First-principles data

HgSSnTe (space group R3m)
functional: MACE-MPA-0 (machine-learned potential)
ΔEf: -0.2 eV per atom

Cu₃SSe₂ (space group P4/nmm)
functional: rev-vdW-DF2
ΔEf: -0.1 eV per atom

K₂MgO₄Zr (space group F4̄3m)
functional: PBE
ΔEf: -2.3 eV per atom

AlC₂GaTi₄ (space group P6̄m2)
functional: PBEsol
ΔEf: -0.8 eV per atom

Pb₂SSe₅Zr₂ (space group Amm2)
functional: PBE
ΔEf: -0.9 eV per atom

CoO₃Y (space group R3c)
functional: revPBE
remark: doubtful: it includes the strain energy of another functional's geometry
ΔEf: -2.1 eV per atom

GeGa2Se2Te2 (space group I-4m2)
functional: r2SCAN
ΔEf: -0.1 eV per atom

AgCl₆Cs₂In double perovskite
functional: PBE+D3(BJ)
ΔEf: -1.7 eV per atom

Al₂O₆PbZr (space group Imm2)
functional: PBEsol
ΔEf: -2.7 eV per atom

AlGa₂InN₃P (space group Pm)
functional: r2SCAN
ΔEf: -0.4 eV per atom

ordered Ge₀.₁Si₀.₉ (space group Cm)
functional: PBE
remark: doubtful: it includes the strain energy of another functional's geometry
ΔEf: 0.0 eV per atom

C14 YOs2 (space group P63/mmc)
functional: LAK
remark: doubtful: it includes the strain energy of another functional's geometry
ΔEf: -0.4 eV per atom
lab value: formation enthalpy -74.4 kJ/mol (powder, direct synthesis calorimetry at 1473 K)